| Compound | Space group | Case | lab value | Method | Remark | Result |
|---|---|---|---|---|---|---|
| In4Ga2As3Sb3 | Cm, #8 | - | - | GGA-PBE | - | formation energy from the elements -0.2 eV per atom |
| tetragonal Pt3Al | P4/mbm, #127 | Ni(Pt) (site 1 of 3), 1 in 24 | - | GGA-PBEsol | - | density of states N(E) averaged over approximately EF ± 0.4 eV 0.554 states/eV per atom |
| TiW2(001) surface | Fmmm, #69 | 13.3 Å film | - | EAM (force field) | - | specific surface energy 2.8 J m⁻² |
| WMo2CrN4(11-20) surface | P-3m1, #164 | 5.6 Å film | - | r²SCAN | doubtful: it includes the strain energy of another functional's geometry | specific surface energy 2.5 J m⁻² |
| Ga4TeSe2S | P3m1, #156 | Ga(Se)^0 (site 1 of 2), 32-atom cell | - | DFT-LDA | doubtful: the moment doesn't fit the electron count, so bands are partly filled on this k-mesh | calculated energy gap between occupied and unoccupied states 0.000 eV |
| vacancy-ordered double perovskite Cs2TeCl6 | Fm-3m, #225 | - | optical gap 3.15 eV (powder, 300 K, UV-vis absorption) | PBEsol+D3 | - | calculated energy gap 2.6 eV |
| WAlN2(11-20) surface | P3m1, #156 | 8.9 Å film | - | GGA-PBEsol | - | WF 3.7 eV |
| In3Al3Sb5P | Cm, #8 | - | - | DFT-LDA | - | formation energy from the elements -0.1 eV per atom |